Computed values

compound & symmetry & case & lab value & theory & remark & result \\
\hline
ε-TaN & P-62m, no. 189 & ε_biax = -1.6% in the (0001) plane & unstrained TaN (P-62m): volume 11.34 Å³/atom (diffraction) & DFT (PBEsol) & - & atomic volume 10.9 Å^3/atom \\
stannite Cu2ZnSiTe4 & - & ε_[110] = -1.5%, uniaxial & - & PET-OMAD-S (machine-learned potential) & without LO-TO splitting & highest phonon wavenumber at q = 0 (without LO–TO splitting) 346 cm-1 \\